Computed values

[DD-r2SCANH with spin-orbit coupling] cubic potassium tin oxide (K2Sn2O3) (space group I213, cubic): theoretical bandgap = 2.28 eV
[r2SCAN+rVV10] tetragonal rubidium technetium fluoride (RbTcF5) (space group P4/mmm, tetragonal): net spin moment = 0.00 Bohr magnetons per atom
[PBEsol+DMFT at 600 K with U = 5.8 eV] scacchite (manganese dichloride) (space group R-3m, rhombohedral), u: 5.8, double counting: following, kelvin: 600: relative DMFT spectral weight of the magnetic ions at the poorer gap edge (taken as 0 for no gap or a gap set by a wide band) = 51 %
[r2SCAN+rVV10] RbAgPo (space group Pnma): ρ_calc = 6.94 g/cm^3, E_coh per atom = 2.73 eV/atom
[r2SCAN+D4] trigonal Mo3Li2Te7I6 (space group P3, trigonal): ρ_calc = 4.88 g/cm^3, E_compound − E_competing phases = 88 meV/atom
[HSE06] CdIn2SnSe4 (space group I-42m): theoretical min. direct gap = 0.25 eV
[PBE] Dy4Ni2InGe4 (space group C2/m): heat of formation = -0.79 eV/atom
[PBE] Mn2Co3Sb2 (space group R3m): volume = 14.7 Å³/atom
[r2SCAN+U] triclinic manganese fluoride (Mn3F7) (space group P-1, triclinic): heat of formation = -2.87 eV/atom
[PBEsol] triclinic Cr2NiSiO6 (space group P-1, triclinic): volume = 9.8 Å³/atom
[PBEsol+DMFT at 600 K] CoF3 (space group I4/mcm), double counting: following, kelvin: 600: relative DMFT spectral weight of the magnetic ions at the poorer gap edge (taken as 0 for no gap or a gap set by a wide band) = 94 %
[r2SCAN] tetragonal Fe-Pt-Zn compound FePt2Zn (space group P4/mmm, tetragonal): theoretical bandgap = 0.00 eV
[HSE06] tetragonal Hf2Ba2O5Cl2 (space group I4/mmm, tetragonal): theoretical min. direct gap = 5.77 eV
[HSE06] triclinic Fe3Sm4GeO12 (space group P1, triclinic): ρ_calc = 6.32 g/cm^3, E_compound − E_competing phases = 57 meV/atom
[PBE] trigonal Ti-Fe-Co-Al compound TiFeCo2Al2 (space group P3m1, trigonal): ρ_calc = 6.33 g/cm^3, E_compound − E_competing phases = 19 meV/atom, E_coh per atom = 5.08 eV/atom, electronic density of states at the Fermi level N(E_F) = 0.13 per eV per atom
[an optimally tuned hybrid (PBE-based, with a spin-orbit correction)] rhombohedral Mg3TeSe2 (space group R3m, rhombohedral): theoretical energy difference ΔE_g between the smallest direct and fundamental band gaps using the optimally tuned (OT) hybrid = 0.00 eV
[r2SCAN+U] monoclinic AuFeBiLaO6 (space group Pc, monoclinic): heat of formation = -1.78 eV/atom
[r2SCAN+rVV10] monoclinic thallium scandium indium selenide (Tl2ScInSe4) (space group P2/m, monoclinic): volume = 26.3 Å³/atom
[PBEsol, on the structure from r2SCAN+U, of the electrons alone, at long wavelengths] tetragonal thallium cobalt chloride (Tl3CoCl5) (space group I4/mcm, tetragonal): index of refraction (GGA-PBEsol) = 2.179, PBEsol birefringence = 0.035
[r2SCAN+rVV10] rhombohedral Bi2Pb3Te2Se4 (space group R-3m, rhombohedral): ρ_calc = 7.89 g/cm^3, E_compound − E_competing phases = 0 meV/atom, E_coh per atom = 3.27 eV/atom
[r2SCAN] cubic manganese nickel copper antimonide (MnNiCuSb) (space group F-43m, cubic): site magnetic moment (max.) = 3.93 μB, magnetization = 0.89 T, Fermi-level spin polarization magnitude = 17 %, energy change from FM to the most stable non-FM ordering = 81 meV per magnetic atom; vs lab value: saturation moment per atom 0.9625 μB (LiMgPdSb-type cubic Heusler, powder, 5 K, SQUID VSM magnetisation)
[HSE06+D3] orthorhombic BaSiOTeSe (space group P212121, orthorhombic): heat of formation = -1.89 eV/atom
[PBE] rhombohedral Ce-Pt-Zn compound Ce2Pt8Zn9 (space group R-3m, rhombohedral): site magnetic moment (max.) = 0.43 μB, magnetization = 0.00 T, Fermi-level spin polarization magnitude = 0.0 %, energy change from FM to the most stable non-FM ordering = -3 meV per magnetic atom
[r2SCAN] rhombohedral beryllium aluminum fluoride (Be2AlF7) (space group R-3m, rhombohedral): theoretical min. direct gap = 8.70 eV